First-principles data

Crystal	Space group	Case	lab value	Theory	Average volume per atom [A^3/atom]
NaF	P63/mmc	-	NaF (Fm-3m): volume 12.44 Å³/atom (303 K, diffraction)	PET-MAD-S 1.6 (machine-learned potential)	14.8
ordered W$_{0.25}$Mo$_{0.75}$	P2/m, monoclinic	-1.2% uniaxial strain along [001]	-	r²SCAN	15.7
ScZnAlC2	P-4m2	-	-	PBE	13.6
rutile F$_2$Zn	P4$_2$/mnm, tetragonal	+0.8% uniaxial strain along [100]	unstrained F2Zn (P42/mnm): volume 11.56 Å³/atom (293 K, diffraction)	MACE-MPA-0+D3(BJ) (machine-learned potential)	12.1